Simulation summary

Within r²SCAN-L, FeHgO (space group C2/m) (spins alternating (010) planes) is found to have a net magnetic moment μ of 0.00 μB per atom.
Within evGW0@r²SCAN, Ca5Bi2O2 (space group P4/mmm) (+3.6% biaxial strain in the (001) plane, other dimensions held) is found to have a calculated energy gap of 2.39 eV.
2H-CuYO2 (space group P6_3/mmc) ((10-10) biaxial strain, ε∥ = +2.4%, ε⊥ = 0) was studied in evGW0@r²SCAN, where its calculated smallest direct gap equals 4.031 eV.
Within CAM-B3LYP+SOC, LuTlTe2 (space group P6_3/mmc) (with the lattice vectors of CsLuTe2) is found to have a calculated energy gap of 2.91 eV.
C6H4ClNO (space group P2_1) (under biaxial strain of -2% in the (100) plane) was studied in CHGNet 0.3.0+D3(BJ) (machine-learned potential), where its average volume per atom equals 10.8 A^3/atom.
La2Co2ZnCd (space group P-3m1) was studied in r²SCAN+rVV10 (remark: doubtful: a missing or small moment may come from starting with too little spin, or none), where its average volume per atom equals 21.4 A^3/atom.
In8P3Sb5 (space group P3m1) was studied in PET-OMAD-S (machine-learned potential), where its G_Hill equals 20.48 GPa, its Hill Young's modulus EH equals 53.67 GPa, its single-crystal elastic constant C11 equals 72.95 GPa, its single-crystal elastic constant C12 equals 35.06 GPa, its single-crystal elastic constant C13 equals 29.04 GPa and its single-crystal elastic constant C33 equals 92.83 GPa.
Dy6Al2O (space group Fm-3m) was studied in DFT (r2SCAN), where its average volume per atom equals 24.9 A^3/atom.
Tl2CaAs2 (space group P6_3/mmc) was studied in DFT (r2SCAN), where its average DOS within approximately ±0.2 eV of the Fermi level equals 0.063 states/eV per atom, its G_Hill equals 24.83 GPa, its Hill Young's modulus EH equals 62.48 GPa, its single-crystal elastic constant C11 equals 80.67 GPa, its single-crystal elastic constant C12 equals 22.87 GPa and its single-crystal elastic constant C13 equals 25.23 GPa.
Mn3STe2 (space group P3m1) was studied in MACE-MPA-0 (machine-learned potential) (remark: without LO-TO splitting), where its highest phonon wavenumber at q = 0 (without LO–TO splitting) equals 282 cm⁻¹.
thortveitite-type Mg2As2O7 (space group C2/m) (under uniaxial strain of +2% in the [010] direction) was studied in PBEsol0, where its strong-absorption edge at α = 10 × 10⁴ cm⁻¹ equals 7.115 eV, its reflectance R at λ = 589 nm equals 6.268 %, its 589 nm refractive index equals 1.668, its extinction coefficient κ (λ = 589 nm) equals 0.000, its 193 nm refractive index equals 1.912 and its extinction coefficient κ (λ = 193 nm) equals 0.043.
Within MVS, sulvanite-type TaCu3S4 is found to have an average electron effective mass of 1.26 m_e.
Within r²SCAN-L, ZrSrN2 (space group I-42d) is found to have a hole effective mass mh* harmonically averaged over directions of 1.223 m_e.
Within DFT (r2SCAN), AlGa3Ta4 (space group Pmm2) is found to have an average volume per atom of 16.2 A^3/atom.
Hg3RhHf2 (space group P4mm) was studied in PET-MAD-S 1.6 (machine-learned potential), where its single-crystal elastic constant C44 equals 40.15 GPa, its Poisson's ratio νH in the Hill approximation equals 0.373, its vL (polycrystal) equals 3.100 km/s, its transverse acoustic velocity vT in polycrystalline form equals 1.394 km/s and its elastic-constant Debye temperature TD equals 172.7 K.
Ti5Ge2Si3 (space group P2/m) (under an applied pressure of 1.5 GPa) was studied in DFT (r2SCAN), where its average volume per atom equals 14.7 A^3/atom.
SnSc2Sb (space group Cmcm) was studied in MACE-MPA-0 (machine-learned potential), where its G_Hill equals 37.76 GPa, its Hill Young's modulus EH equals 95.28 GPa, its Poisson's ratio νH in the Hill approximation equals 0.262, its vL (polycrystal) equals 4.588 km/s, its transverse acoustic velocity vT in polycrystalline form equals 2.607 km/s and its elastic-constant Debye temperature TD equals 296.3 K.
Within vdW-DF-C09, r-BN (space group R3m) is found to have an average electron effective mass of 0.50 m_e.
C7H11NO5 (space group P-1) (under uniaxial strain of -1% in the [010] direction) was studied in rVV10 (remark: doubtful), where its average electron effective mass equals 7.78 m_e.
BiZn2Pd8 (space group C2/m) was studied in PET-OMat-S (machine-learned potential), where its bulk modulus K equals 134 GPa.
MoSe2 (space group P-3m1) was studied in vdW-DF-C09, where its average volume per atom equals 20.1 A^3/atom.
Experiment gives Sb2O3 (Fd-3m) at ambient pressure a volume of 17.17 Å³/atom (diffraction). Within hybrid DFT (HSE06), Sb2O3 (space group P63mc) (at 12 GPa) is found to have an average volume per atom of 12.5 A^3/atom.
Ru3NiW (space group Cm) was studied in DFT (PBEsol), where its average DOS within approximately ±0.2 eV of the Fermi level equals 0.823 states/eV per atom.
SmRbO2 (space group R-3m) (under uniaxial strain of -0.75% in the [0001] direction) was studied in DFT (r2SCAN), where its net magnetic moment μ equals 1.25 μB per atom.